1. Ru2CeB2C (I4/mmm), (112)-oriented surface: r2SCAN work function 4.00 eV
2. BaCd(CO3)2 (R-3): HSE06 calculated band gap 5.46 eV
3. Li3AlN2 (lithium aluminum nitride) (I-42d): r2SCAN density 2.39 g/cm³, energy above competing phases 48 meV/atom, cohesive energy 3.93 eV/atom [observed: Li3AlN2 (cubic, Ia-3): density 2.33 g/cm³ (experimental)]
4. Rh3La4 (I-43d): PBE volume 26.2 Å³/atom [observed: volume 25.70 Å³/atom (diffraction)]
5. YbNa3F6 (P2_1/c): r2SCAN density 4.30 g/cm³, energy above competing phases 43 meV/atom, cohesive energy 4.46 eV/atom
6. LiNO3·3H2O (Cmcm): r²SCAN+D4 formation energy -1.06 eV/atom [observed: formation enthalpy -1375 kJ/mol for LiNO3(H2O)3 (298 K)]
7. ZnMnFe4O8 (Cm): r²SCAN+U volume 10.9 Å³/atom
8. CrFe3O6 (P1): r²SCAN+U largest atomic moment 3.97 μB, magnetisation 0.22 T, lead of parallel spins over the best other order -173 meV per magnetic atom
9. ZrCl3 (zirconium trichloride) (Pnna): r²SCAN+rVV10 largest atomic moment 0.50 μB, magnetisation 0.12 T, lead of parallel spins over the best other order 0.0 meV per magnetic atom
10. Au3Rb5S4 (C2): PBEsol magnetic moment 0.00 μB/atom
11. RbAuCl3 (I4/mmm): PBE density 4.13 g/cm³, energy above competing phases 12 meV/atom, cohesive energy 2.68 eV/atom
12. RaPbF6 (R-3m): r2SCAN magnetic moment 0.00 μB/atom